First-principles data

Cu3AsS4 (I-42m) / HSEsol / cell volume per atom: 17.7 A^3/atom; vs observed: Cu3AsS4 (Pmn21): volume 18.37 Å³/atom (diffraction)
Ag3TaTe4 (#215) / hybrid DFT (HSE06) / calculated band-gap energy: 1.90 eV